Q: What does DFT-PBEsol give for cubic zinc telluride (+1% biaxial strain parallel to (001)) (remark: doubtful)?
A: The ε_∞ (isotropic average) is 9.163.
When unstrained ZnTe (F-43m) is measured, the electronic permittivity is 7.28.

Task: estimate the DFT-PBE result for rock-salt sodium iodide.
Answer: ε_∞ (isotropic average) 3.329, mean long-wavelength refractive index 1.825 and birefringence (n_e − n_o) 0.000
When it is measured, the electronic permittivity is 2.91 (NaCl structure, square of refractive index) and the refractive index is 1.7745 (at 589 nm, 298 K).

Q: What does DFT-PBE give for beta-gallium nitride?
A: The ε_∞ (isotropic average) is 6.105, the mean long-wavelength refractive index is 2.471 and the birefringence (n_e − n_o) is 0.000.
In the lab, GaN (F-43m) shows an electronic permittivity of 5.35 (zinc blende, single crystal, 300 K) and a refractive index of 2.3 (sphalerite, 298 K, average between LO phonon and gap (n infinity)).

Task: estimate the DFT-PBEsol result for Ti₂AlCuO₆ [#146] (-1.2% biaxial strain parallel to (0001)) (remark: doubtful).
Answer: ε_∞ (isotropic average) 9.574 and mean long-wavelength refractive index 3.094

Q: What does DFT (LDA) give for strontium titanate [#38] (+1.6% strain along [100], no Poisson relaxation)?
A: The ε_∞ (isotropic average) is 6.250 and the mean long-wavelength refractive index is 2.500.
When unstrained SrTiO3 (Pm-3m) is measured, the refractive index is 2.409 (single crystal, at 589 nm, Verneuil boule). When unstrained SrTiO3 (cubic perovskite, Pm-3m) is measured, the electronic permittivity is 5.1 (single crystal, ellipsometry).

Q: What does DFT-PBE give for zirconium silicate [#216]?
A: The ε_∞ (isotropic average) is 2.309.
Experimentally, ZrSiO4 (phase not stated) has an electronic permittivity of 3.8 (refractive index squared).

Q: What does DFT (LDA) give for titanium orthosilicate [#65] (keeping the SnSiO₄ lattice) (remark: doubtful)?
A: The ε_∞ (isotropic average) is 5.966 and the mean long-wavelength refractive index is 2.442.

Q: What does DFT-r2SCAN give for Li3SbO4 [I4/mmm] (+1.6% biaxial strain in the (001) plane)?
A: The ε_∞ (isotropic average) is 3.862, the mean long-wavelength refractive index is 1.965 and the birefringence (n_e − n_o) is -0.054.